Computed values

Formula & Space group & System & expt. & Functional & Remark & Result \\
\hline
Ni$_2$AuAl & P4/mmm, #123 & - & - & HSE06 & - & electronic density of states near the Fermi level (within about 0.2 eV) 0.154 states/eV per atom; average Fermi velocity 5.154 10⁵ m/s; Voigt–Reuss–Hill shear modulus 89.07 GPa; Hill Young's modulus E$_H$ 230.0 GPa; C$_{11}$ 273.2 GPa; C$_{12}$ 120.0 GPa \\
LaGa3Al2 & P-3m1 & - & - & MS2 & - & electronic density of states near the Fermi level (within about 0.2 eV) 0.279 states/eV per atom \\
Mg2CdZnO4 & R3m & - & - & r2SCAN & - & volume per atom 10 Å^3/atom \\
ReAlPb & P4/nmm & - & - & WC & doubtful: it includes the strain energy of another functional's geometry & ΔH$_f$ 0.2 eV atom⁻¹ \\
Co$_4$PtNi & P6/mmm, #191 & - & - & PBEsol & - & shear sound speed (polycrystalline) 2.706 km s⁻¹; Debye temperature Θ$_D$ from the average sound velocity 401.7 K \\
Cs$_3$K$_2$AgSb$_2$ & R$\bar{3}$m, #166 & - & - & r²SCAN+D4 & - & volume per atom 41 Å^3/atom \\
Sc$_3$YAlN$_5$ & I4mm, #107 & - & - & r2SCAN & - & directionally averaged hole effective mass (harmonic mean) 0.364 m₀ \\
Al$_6$As$_5$N & P31m, #157 & - & - & PBEsol & doubtful & mean high-frequency relative permittivity 9.686; average lattice thermal conductivity at 300 K 24.51 W/m·K; κ$_L$ (⊥ c, 300 K) 24.66 W/m·K; κ$_L$,c(300 K) 24.21 W/m·K; isotopically pure lattice thermal conductivity κ$_{pure}$ at 300 K, averaged over x, y and z 24.51 W/m·K; isotropically averaged refractive index n(λ → ∞) 3.112 \\
Li$_4$CuNI$_2$ & Immm, #71 & - & - & PBEsol & - & lowest Γ-point phonon frequency excluding acoustic modes (imaginary reported as negative) 54.66 1/cm \\
TaNb3Ga2B2 & Cm & - & - & HISS & - & calculated bandgap energy 0.0 eV \\
ScPd$_2$Ag & P4/mmm, #123 & - & - & PBEsol & - & ΔH$_f$ -0.7 eV atom⁻¹ \\
NbZnCu4 & F-43m & - & - & PET-OMat-S (machine-learned potential) & - & lowest Γ-point phonon frequency excluding acoustic modes (imaginary reported as negative) 71.37 1/cm \\
CsCl-type potassium hydride & - & (001)-plane biaxial strain: -2.4% & - & PBEsol & - & ΔE vs. the undeformed cell 4.181 meV atom⁻¹; mean biaxial stress (tension positive) -1.444 GPa \\
HfNi$_2$Si$_2$ & I4/mmm, #139 & under 5 GPa pressure & - & PBEsol & - & electronic density of states near the Fermi level (within about 0.2 eV) 0.527 states/eV per atom \\
Mo5Al & Cmmm & on the lattice of Nb5Al & - & r2SCAN & - & electronic density of states near the Fermi level (within about 0.2 eV) 0.960 states/eV per atom; direction-averaged Drude plasma frequency 4.234 eV; ρ$_{0λ}$ averaged over transport directions 10.34 10⁻¹⁶ Ω m² \\
TiV$_3$CN$_3$ & Pm$\bar{3}$m, #221 & - & - & PBEsol & - & ΔH$_f$ -1.2 eV atom⁻¹ \\
ScHfSb & P4/nmm, #129 & - & - & LDA & - & electronic density of states near the Fermi level (within about 0.2 eV) 0.856 states/eV per atom \\
MgCd$_2$WO$_6$ & R3, #146 & - & - & PBEsol & - & calculated minimum direct energy gap 2.541 eV \\
PbLaAgSeTe2 & Cmcm & - & - & CAM-B3LYP & - & calculated bandgap energy 4.3 eV \\
Nb$_9$Fe$_2$Ru & C2/m, #12 & (001)-plane biaxial strain: +2% & - & r²SCAN+SOC & - & electronic density of states near the Fermi level (within about 0.4 eV) 0.707 states/eV per atom; ΔE vs. the undeformed cell 11.48 meV atom⁻¹; mean biaxial stress (tension positive) 5.412 GPa \\
FeSi-type ruthenium monosilicide & P2$_1$3, #198 & +1.5% [001] uniaxial strain & - & HSE06 & without LO-TO splitting & highest phonon wavenumber at q = 0 (without LO–TO splitting) 458 1/cm \\
Sc$_2$InN & P6$_3$/mmc, #194 & keeping the Y$_2$InN lattice & - & PBEsol & - & electron-phonon resistivity at 300 K 43 μΩ-cm \\
MgCd$_2$Zn$_2$Te$_5$ & R3m, #160 & - & - & PET-OMat-S (machine-learned potential) & - & ΔH$_f$ -0.5 eV atom⁻¹ \\
NbMoSeTe$_3$ & P3m1, #156 & (0001)-plane biaxial strain: +3% & - & rVV10 & without LO-TO splitting & highest phonon wavenumber at q = 0 (without LO–TO splitting) 251 1/cm \\
orthorhombic lanthanum tantalate & - & +2% [010] uniaxial strain & unstrained LaTaO4 (monoclinic P21/c): electronic permittivity = 4.63 (ceramic, 300 K, infrared reflectivity fit) & PBEsol & - & lowest Γ-point phonon frequency excluding acoustic modes (imaginary reported as negative) 56.39 1/cm; mean high-frequency relative permittivity 5.128; isotropically averaged refractive index n(λ → ∞) 2.264 \\
Sr2AlBiO6 & I4/m & - & - & r²SCANh & - & calculated bandgap energy 2.2 eV \\
NaPdO$_6$Br & P312, #149 & - & - & PBEsol & - & bulk elastic modulus 64 GPa \\
Zn$_2$SSe & I$\bar{4}$2d, #122 & - & - & LDA & - & calculated bandgap energy 1.4 eV \\
RbKH$_2$I$_4$ & I222, #23 & - & - & r2SCAN & - & theoretical density 3.588 g/cm3; average nearest-neighbor distance 2.374 Å; cell parameter a 8.126 Å; unit-cell parameter b 8.127 Å; lattice parameter c 8.888 Å; K-site bond length averaged over the 4 nearest neighbours 3.757 Å \\
Ba$_3$Sc$_4$O$_9$ & R$\bar{3}$, #148 & (11$\bar{2}$0)-plane biaxial strain: +3% & - & PET-MAD-S 1.6 (machine-learned potential) & - & volume per atom 15 Å^3/atom \\
RhCuTe$_4$ & P2/m, #10 & -0.8% [100] uniaxial strain & - & r²SCAN+D3(BJ) & - & calculated bandgap energy 0.0 eV \\
MgCd$_2$Zn$_2$Se$_5$ & Imm2, #44 & - & - & WC & - & volume per atom 26 Å^3/atom \\